Calculations on RbAlPH [P63mc] (+1.5% biaxial strain in the (0001) plane) with HSE06 yield a computed band gap E_g of 3.0 eV.
Calculations on SrSbAs [P3m1] with HSE06 yield a computed band gap E_g of 0.0 eV.
Calculations on intermetallic Fe3Sn2Pb [P-6m2] with AM05 yield a computed band gap E_g of 0.0 eV.
With HSE06, we obtain for zinc sulfide (ZnS) [P3m1] (+2% isotropic strain within the (11-20) plane) a computed band gap E_g of 3.2 eV. When unstrained ZnS (phase not stated) is measured, the band gap is 3.6 eV (bulk).
With r2SCAN0, we obtain for cesium beryllium antimonide (Cs4BeSb2) [R-3m] (lattice fixed to that of Cs4BeAs2) a computed band gap E_g of 2.8 eV.
Calculations on CoNi3Al8 [Pm-3m] with r2SCAN yield a computed band gap E_g of 0.0 eV.
Calculations on vacancy-ordered double perovskite Rb2SnBr6 [Fm-3m] with PBE0@PBE yield a computed band gap E_g of 3.1 eV.
With HSE06, we obtain for palladium boride (Pd2B) [Pnnm] (+1% axial strain in the [001] direction) a computed band gap E_g of 0.0 eV.
Calculations on Ta2Nb2Ru [I4/mmm] with HSE06 yield a computed band gap E_g of 0.0 eV.
Calculations on Sb2 Se2 Te1 [R3m] (-3% [0001] uniaxial strain, lateral dimensions fixed) with rSCAN yield a computed band gap E_g of 0.4 eV.
Calculations on LaNiC2 [Amm2] with LDA yield a computed band gap E_g of 0.0 eV. In the lab, LaNiC2 (Amm2) shows a band gap of 0 eV (a metal, no gap).
With HSE06, we obtain for half-Heusler HfPdSn [F-43m] (under 1.5 GPa) a computed band gap E_g of 0.6 eV.
Calculations on ordered Al0.75In0.25As [P-43m] (under 1.5 GPa) with LDA yield a computed band gap E_g of 1.5 eV.
With r2SCAN, we obtain for Cs1 F1 H2 Sr1 [P4/mmm] (under 1.5 GPa) a computed band gap E_g of 3.1 eV.
With HSE06, we obtain for Cd2Hg3Te5 [R3m] a computed band gap E_g of 0.4 eV.
Calculations on C2 Nb2 Si1 W1 [P6_3/mmc] with HSE06 yield a computed band gap E_g of 0.0 eV.